First-principles data

GGA-PBEsol run on LiAg3Se2 (space group C2/m) finished: formation energy = -0.31 eV/atom
GGA-PBE run on NiAs-type chromium antimonide (space group P6_3/mmc), (11-20) facet, 5.9 Å slab (remark: doubtful: it includes the strain energy of another functional's geometry) finished: surface energy = 1.09 J/m2
r²SCAN run on CrSi2-type niobium digermanide finished: density of states within about 0.2 eV of the Fermi level = 0.417 states/eV per atom
GGA-PBE run on FeB-type titanium monosilicide, (001) facet, 5.0 Å slab finished: work function = 4.08 eV
rSCAN run on L12 Co3Pd finished: volume = 12.0 Å³/atom
r²SCAN run on Si3C (space group Imm2), B substituting for Si (site 1 of 3), 1.85% B finished: density of states within about 0.4 eV of the Fermi level = 0.093 states/eV per atom
PET-MAD-S 1.6 (machine-learned potential) run on MgAg2Al (space group Fm-3m), (110) facet, 9.2 Å slab finished: surface energy = 0.94 J/m2
SevenNet-0 (machine-learned potential) run on YGaO3 (space group R-3c) finished: volume = 11.4 Å³/atom
SevenNet-l3i5 (machine-learned potential) run on CoAgAl4 (space group R-3m), (11-20) facet, 4.1 Å slab finished: surface energy = 1.22 J/m2
GGA-PBEsol run on WC-type niobium nitride, (11-20) facet, 8.8 Å slab finished: work function = 4.15 eV [experimental value: NbN (phase not stated): work function = 3.92 eV]
GGA-PBEsol run on zirconium ditelluride (space group C2/m) finished: volume = 28.5 Å³/atom
GGA-PBE run on SnSi2CGe2 (space group Imm2), (100) facet, 7.7 Å slab (remark: doubtful) finished: density of states within about 0.2 eV of the Fermi level = 0.224 states/eV per atom
PET-OMat-S (machine-learned potential) run on zinc-blende GaSb (space group F-43m), (110) surface, 17.6 Å film finished: surface energy = 0.44 J/m2
vdW-DF-cx run on K2PdC2 (space group P-3m1), Vac_Pd (q = 0), supercell size: 30 atoms finished: calculated widest gap near the Fermi level = 1.670 eV, calculated gap between filled and empty levels = 1.670 eV [experimental value: K2PdC2 (P-3m1): optical gap = 2.55 eV (at the absorption edge's inflection point, at an unstated temperature, by diffuse reflectance, on a powder)]
r²SCAN run on Ga4B2P5Sb (space group P3m1) finished: density of states within about 0.4 eV of the Fermi level = 0.090 states/eV per atom
r²SCAN run on NaTh3 (space group Pm-3m) finished: density = 9.354 g/cm³, mean distance to the nearest neighbour = 3.560 Å, mean distance from Th to its 12 nearest neighbours = 3.560 Å, mean distance from Na to its 12 nearest neighbours = 3.560 Å
PBE0@PBE run on SrCa2F6, thin film exposing the (110) face, approx. thickness: 10 Å, orientation: {111} (parent cubic basis), substitution: H for outermost F finished: calculated smallest direct gap = 6.286 eV
DFT-LDA run on beta-tin silicon, Sb_Si, on 1 of 48 sublattice sites finished: density of states within about 0.4 eV of the Fermi level = 0.383 states/eV per atom
HSE06@PBE run on MgCd2S3 (space group Imm2), (010) facet, 12.2 Å slab finished: electron affinity = 4.01 eV
DFT-LDA run on K2CaC2O6 (space group R-3m), Al_C, 25% Al doping (remark: doubtful) finished: net spin moment of the cell = 0.000 μB, largest spin moment on one atom = 0.000 μB
PET-OMat-S (machine-learned potential) run on La3VO6 (space group P-62m) finished: volume = 20.4 Å³/atom
DFT-LDA run on ZrTiSi4 (space group F222), W_Ti, 25% W doping finished: density of states within about 0.4 eV of the Fermi level = 0.295 states/eV per atom
r²SCAN run on Zr2W2C3 (space group R3m), C_i (q = 0), supercell size: 28 atoms finished: density of states within about 0.4 eV of the Fermi level = 0.326 states/eV per atom
WC run on Pt2Mo-type VNi2 (space group Immm), (001) facet, 7.5 Å slab finished: surface energy = 3.40 J/m2